{"formula": "Lu3AlS6", "sg": "Ia-3", "xc": "r2SCAN", "volume [Å³/atom]": 22.3}
{"formula": "Pt18Te17", "sg": "Cm", "xc": "r²SCAN+rVV10", "volume [Å³/atom]": 23.4}
{"formula": "BaNi2P4", "sg": "Cccm", "xc": "r2SCAN", "volume [Å³/atom]": 17.5}
{"formula": "Ta3Nb4C7", "sg": "P6_3/m", "xc": "r2SCAN", "volume [Å³/atom]": 11.2}
{"formula": "Ta37As5Se12", "sg": "P4mm", "xc": "r²SCAN+rVV10", "volume [Å³/atom]": 18.2}
{"formula": "BaTh5P6", "sg": "P-3m1", "xc": "r2SCAN", "volume [Å³/atom]": 26.7}
{"formula": "BaLaAlTiO6", "sg": "P4/nmm", "xc": "r2SCAN", "volume [Å³/atom]": 11.8}
{"formula": "Lu2TeSIBr", "sg": "P2_1/m", "xc": "HSE06", "volume [Å³/atom]": 38.8}
{"formula": "Sr3Po2Br2", "sg": "R-3m", "xc": "r²SCAN+rVV10", "volume [Å³/atom]": 38.2}
{"formula": "Sc6Ni12IrPt3Si7", "sg": "R3m", "xc": "r2SCAN", "volume [Å³/atom]": 13.5}
{"formula": "CsSn7Se8S6", "sg": "R-3", "xc": "r²SCAN+rVV10", "volume [Å³/atom]": 29.2}
{"formula": "Hf2TiO6", "sg": "P-1", "xc": "r2SCAN", "volume [Å³/atom]": 13.2}
{"formula": "Hf2SnO5", "sg": "Pca21", "xc": "r2SCAN", "volume [Å³/atom]": 13.1}
{"formula": "RbWO3", "sg": "Pm-3m", "xc": "r2SCAN", "volume [Å³/atom]": 12.5}
{"formula": "Cs2Ag3Cu3Ge8Si6S24", "sg": "R3", "xc": "r²SCAN+rVV10", "volume [Å³/atom]": 21.7}
{"formula": "CaVO2", "sg": "I4_1/amd", "xc": "r²SCAN+U", "volume [Å³/atom]": 11.8}
{"formula": "Ti3Sn12OsO32", "sg": "Fmmm", "xc": "r²SCANh", "volume [Å³/atom]": 11.6}
{"formula": "BaCu2Te2", "sg": "Pnma", "xc": "r²SCAN+rVV10", "volume [Å³/atom]": 25.5}
{"formula": "HfSn3S8", "sg": "P6_3mc", "xc": "HSE06+D3", "volume [Å³/atom]": 21.8}
{"formula": "TiSnO3", "sg": "P4_2/n", "xc": "r²SCAN+U", "volume [Å³/atom]": 14.7}
{"formula": "Rh2FeGa", "sg": "P4/mmm", "xc": "r2SCAN", "volume [Å³/atom]": 13.3}
{"formula": "Zr5Ir3Au7", "sg": "I4mm", "xc": "r2SCAN", "volume [Å³/atom]": 18.1}
{"formula": "La3N4H3", "sg": "P2", "xc": "r2SCAN", "volume [Å³/atom]": 14.9}
{"formula": "EuMg3(BF4)8", "sg": "P-1", "xc": "r²SCAN+rVV10", "volume [Å³/atom]": 11.5}
{"formula": "NaLa5S8", "sg": "I-4", "xc": "r²SCAN+rVV10", "volume [Å³/atom]": 23.6}
{"formula": "SrCaSeS", "sg": "R3m", "xc": "HSE06+D3", "volume [Å³/atom]": 25.5}
{"formula": "BaSrLuSi2O2S4F3", "sg": "P-4m2", "xc": "r2SCAN", "volume [Å³/atom]": 21.6}
{"formula": "RbMnAs", "sg": "P4/nmm", "xc": "r²SCAN+rVV10", "volume [Å³/atom]": 26.1, "measured": "volume 26.02 Å³/atom (diffraction)"}
{"formula": "BiGa3O6F2", "sg": "Cmmm", "xc": "optB86b-vdW", "volume [Å³/atom]": 11.3}
{"formula": "ScInAl2O6", "sg": "P2/m", "xc": "r2SCAN", "volume [Å³/atom]": 11.5}
{"formula": "AgCu2SbSe4", "sg": "I-42m", "xc": "r2SCAN", "volume [Å³/atom]": 24.2}
{"formula": "LaCu6Ti8O24", "sg": "Pm-3", "xc": "r2SCAN", "volume [Å³/atom]": 10.3}